Simulation summary

Ca3Li2Zn2P4 (P-3m1) by GGA-PBEsol (remark: without LO-TO splitting) => highest zone-center phonon 516 cm⁻¹
tetragonal PdPtAgGa (I4/mmm) by SevenNet-l3i5 (machine-learned potential) => transverse speed of sound in a polycrystal 1.543 km/s, elastic Debye temperature 206.8 K
hexagonal Ti2Sn (P63/mmc) by LDA => volume 17.2 Å³ per atom; vs experiment: volume = 17.81 Å³/atom (diffraction)
rhombohedral RaAlInBr6 (R3) by r²SCAN+D3(BJ) => computed band gap 3.67 eV
rhombohedral Na2PbSnCl6 (R3) by PET-OMAD-S (machine-learned potential) => formation energy -1.39 eV per atom
cubic Mg2Cu6C (Fm-3m) by GGA-PBEsol => shear modulus (Hill average) 34.67 GPa, Young's modulus (Hill average) 95.32 GPa, elastic constant C11 159.6 GPa, elastic constant C12 110.3 GPa, elastic constant C44 43.59 GPa, Poisson's ratio (Hill average) 0.375
tetragonal SrInN (P4/nmm) by optB86b-vdW => density of states within about 0.2 eV of the Fermi level 0.175 states/eV per atom
tetragonal Y4SiGeS2 (I-4m2) by LDA (remark: doubtful: the average over energy may be far from the value at the Fermi level itself, and can even change the other way) => density of states within about 0.2 eV of the Fermi level 0.245 states/eV per atom
CdSnZn2Te4 (I-4) by HSE (remark: without LO-TO splitting) => highest zone-center phonon 168 cm⁻¹
cubic MgTaCu4 (F-43m) by GGA-PBEsol => lowest optical phonon at the zone centre (negative if imaginary) 93.56 cm⁻¹, electron-phonon coupling constant λ 0.386, electrons' mean free path at 300 K 4.177 nm
rhombohedral LiPbNO (R3m) by GGA-PBEsol => elastic constant C44 19.15 GPa, Poisson's ratio (Hill average) 0.313, longitudinal speed of sound in a polycrystal 3.948 km/s, transverse speed of sound in a polycrystal 2.061 km/s, elastic Debye temperature 281.4 K
cubic RhIr7 (Fm-3m) by GGA-PBEsol => Poisson's ratio (Hill average) 0.240, longitudinal speed of sound in a polycrystal 5.676 km/s, transverse speed of sound in a polycrystal 3.319 km/s, elastic Debye temperature 455.0 K
CaPbZr2O6 (Imm2) by GGA-PBEsol (remark: doubtful: two programs disagree under PBEsol) => formation energy -2.94 eV per atom
tetragonal MgCdHg2S4 (I-42m) by r²SCAN => hole mass (harmonic mean over directions) 0.332 m_e
RbCsSc2S4 (P-6m2) by PET-MAD-S 1.6 (machine-learned potential) => formation energy -2.02 eV per atom
tetragonal sodium bisulfide (I4/m), (001) plane strained biaxially by +1.2% by r²SCAN => computed band gap 3.46 eV
trigonal Bi4As2S3 (P-3m1) by HSE06+D3 (remark: without LO-TO splitting) => highest zone-center phonon 253 cm⁻¹
LaScNi2Sn2 (P-3m1) by MACE-MPA-0 (machine-learned potential) => lowest optical phonon at the zone centre (negative if imaginary) 59.91 cm⁻¹
cubic NiZrF6 (Fm-3m), +1.5% (001) biaxial strain, out-of-plane dimension fixed by AM05 => computed band gap 0.95 eV
triclinic TeSe3O (P1), (010) plane strained biaxially by +1% by MACE-MPA-0 (machine-learned potential) => volume 28.9 Å³ per atom
TiY3N4 (Pm) by r²SCAN => volume 15.7 Å³ per atom
rhombohedral Ba2BiSbO6 by PBEsol+U+D3(BJ) => computed band gap 1.90 eV
cubic Zr6ZnAg (Pm-3) by HSE => density of states within about 0.2 eV of the Fermi level 0.858 states/eV per atom
cubic Hf3TaC (Pm-3m) by HISS => computed band gap 0.00 eV
orthorhombic B4P3Sb (Amm2) by GGA-PBEsol (remark: without LO-TO splitting) => highest zone-center phonon 786 cm⁻¹
K2Mg2PAs (P4mm) by LAK => formation energy -0.78 eV per atom
α-elemental boron, 2.5 GPa by PET-OMAD-S (machine-learned potential) => shear modulus (Hill average) 214.7 GPa, Young's modulus (Hill average) 476.1 GPa, elastic constant C11 463.9 GPa, elastic constant C12 64.36 GPa, elastic constant C13 48.78 GPa, elastic constant C33 582.2 GPa; vs experiment: B (phase not stated) at ambient pressure: shear modulus = 165.3 GPa (fiber), Young's modulus = 400 GPa (fiber, tensile)
orthorhombic ScHfZr2 (Cmmm) by optB86b-vdW => formation energy 0.03 eV per atom
triclinic ZrAuF6 (P-1) by r²SCAN+D3(BJ) => density of states within about 0.2 eV of the Fermi level 0.557 states/eV per atom
Ti2VIr2CuGa2 (P-4m2) by MGGAC => computed band gap 0.00 eV
1T-HfSe2 (P-3m1) by rVV10 => mean lattice thermal conductivity at 300 K 5.810 W/(m K), lattice thermal conductivity across the c axis at 300 K 7.739 W/(m K), lattice thermal conductivity along the c axis at 300 K 1.952 W/(m K), mean lattice thermal conductivity at 300 K with a single isotope of each element 5.852 W/(m K)
ScGeS (P4/nmm), on the lattice of YGeS by LDA (VWN) => computed band gap 0.00 eV